When hexagonal MoSe2(0001) with a perovskite LaRhO3(110) overlayer is calculated with r²SCAN+rVV10 with HSE06 band edges, the valence band offset (LaRhO3 relative to MoSe2) is 0.0813 eV and the conduction band offset (LaRhO3 relative to MoSe2) is 0.826 eV.
When Bi(0001) deposited on V2C(111) is calculated with r²SCAN+rVV10, the separation work is 1.81 J/m², the Young contact angle θ_Y is 0 degrees and the separation between the metal and substrate slabs is 1.35 angstrom.
When cubic LaMg2(100) with a bcc Cr(100) overlayer is calculated with r²SCAN+rVV10, the ideal work of separation (W_sep) is 1.91 J/m², the shortest nearest-neighbour distance across the interface is 2.64 angstrom and the contact potential difference Φ(Cr) − Φ(LaMg2) is 0.850 eV.
When Im-3m Li(111) on Fm-3m La(111) is calculated with r²SCAN+rVV10, the ideal work of separation (W_sep) is 1.02 J/m², the shortest nearest-neighbour distance across the interface is 3.10 angstrom and the contact potential difference Φ(Li) − Φ(La) is -0.500 eV.
We ran r²SCAN+rVV10 on cubic CdTe(110) with a hexagonal VB2(10-12) overlayer and found that its shortest nearest-neighbour distance across the interface is 2.58 angstrom and its interface dipole is -0.400 eV.
When Cmcm HfGe2(021) on Cmcm ZrGe2(021) is calculated with r²SCAN+rVV10, the ideal work of separation (W_sep) is 2.75 J/m², the shortest nearest-neighbour distance across the interface is 2.57 angstrom and the contact potential difference Φ(HfGe2) − Φ(ZrGe2) is 0.00386 eV.
When cubic InP(110) with a hexagonal InN(11-20) overlayer, fit 2 is calculated with r²SCAN+rVV10, the ideal work of separation (W_sep) is 1.21 J/m², the shortest nearest-neighbour distance across the interface is 1.73 angstrom and the interface dipole is -0.383 eV.
When tetragonal Ga2AsP(100) [zincblende (110)] with an orthorhombic Sr3As4(010) overlayer is calculated with r²SCAN+rVV10, the ideal work of separation (W_sep) is 0.980 J/m², the shortest nearest-neighbour distance across the interface is 2.49 angstrom and the interface dipole is -1.30 eV.
We ran r²SCAN+rVV10 on cubic AlAs(100) with an orthorhombic Cu2GeTe3(010) overlayer (remark: this method failed a lab check: work of separation) and found that its ideal work of separation (W_sep) is 1.38 J/m².
Experiment gives ScAu2Al (Fm-3m) a band gap of 0 eV (a metal, no gap). We ran DFT-r2SCAN on ScAu2Al (Fm-3m) and found that its theoretical band gap E_g is 0.0 eV.
When rocksaline MgMoN2(10-10) with a cubic Ca(100) overlayer, fit 2 is calculated with r²SCAN+rVV10 (remark: this method failed a lab check: work of separation), the ideal work of separation (W_sep) is 1.44 J/m².
We ran r²SCAN+rVV10 on rock-salt LiF(100) with a cubic NaCl(100) overlayer, fit 2 and found that its ideal work of separation (W_sep) is 0.235 J/m², its shortest nearest-neighbour distance across the interface is 2.57 angstrom and its interface dipole is 0.0830 eV.
When P213 FeSi(110) on I-42m Cu2ZnSiTe4(110), fit 2 is calculated with r²SCAN+rVV10 with HSE06 band edges, the valence band offset (FeSi relative to Cu2ZnSiTe4) is -0.524 eV and the conduction band offset (FeSi relative to Cu2ZnSiTe4) is 0.0537 eV.
We ran r²SCAN+rVV10 with HSE06 band edges on an AlB2-type YSi2(11-20)/orthorhombic Bi2O2S(021) Schottky contact (remark: this method failed a lab check: a barrier's change between two metals on one substrate) and found that its Schottky barrier to the conduction band is -0.521 eV and its Schottky barrier to the valence band is 1.86 eV.
We ran r²SCAN+rVV10 on trigonal HfSe2(0001) with an antifluorite Ir2P(111) overlayer and found that its shortest nearest-neighbour distance across the interface is 2.48 angstrom and its interface dipole is -0.0638 eV.
When rhombohedral SnSb2Te4(0001) with a cubic BaF2(111) overlayer is calculated with r²SCAN+rVV10, the ideal work of separation (W_sep) is 0.301 J/m², the shortest nearest-neighbour distance across the interface is 3.49 angstrom and the interface dipole is 0.00194 eV.